trigonal ordered MnSe0.125Te0.875 (P3m1) by DFT-PBEsol (remark: not the ground state) => average volume per atom 29.7 Å³/atom
rhombohedral graphite (carbon) (R-3m), +2% strain along the [11-20] axis, no transverse cell relaxation by SCAN+rVV10 => energy relative to the unstrained structure 11.44 meV per atom, σ (uniaxial, tension positive) 21.05 GPa
Sr3Ga3Ge2SbO14 (P321), +3% biaxial strain in the (0001) plane by r2SCAN+D3(BJ) (remark: without LO-TO splitting) => ω_max(Γ) 817 cm^-1
orthorhombic LaAgPt2Al2 (Cccm) by DFT-r2SCAN => highest phonon frequency at q = 0 for the cell used in the calculation 365.8 cm^-1
tetragonal InAl2BN4 (P-42m), pressurized to 7.5 GPa by PET-OMAD-S+D3(BJ) (machine-learned potential) => average volume per atom 9.8 Å³/atom
rhombohedral NaNbO2 (R3m) by DFT-PBEsol => average volume per atom 10.9 Å³/atom; vs experiment: NaNbO2 (P63/mmc): volume 11.01 Å³/atom (diffraction)
In3GaP3Sb (R3m), -1.5% uniaxial strain along [1-100] by PBE0 => calculated bandgap 1.30 eV
monoclinic Ta3Mo2WB6 (C2) by PET-OMat-S (machine-learned potential) => bulk modulus K 289 GPa